rhombohedral Ca4Mn3O7 [#166] by r²SCAN+U => average volume per atom 12.5 Å^3/atom
tetragonal Ti2GeO6 [#136] by DFT (r2SCAN) => average volume per atom 10.1 Å^3/atom
orthorhombic GdPd2Al [#62] by DFT (r2SCAN) => average volume per atom 18.6 Å^3/atom
tetragonal RbAu4In4 [#87] by r²SCAN+rVV10 => average volume per atom 25.8 Å^3/atom
orthorhombic K2AuP [#63] by r²SCAN+rVV10 => average volume per atom 27.2 Å^3/atom [observed: volume 27.90 Å³/atom (diffraction)]
orthorhombic CaCo2N2 [#71] by DFT (r2SCAN) => average volume per atom 12.2 Å^3/atom
BaSr2Cl6 [I4/mmm] by DFT (r2SCAN) => average volume per atom 30.0 Å^3/atom
monoclinic RbF3 [#12] by PBE0 => average volume per atom 21.8 Å^3/atom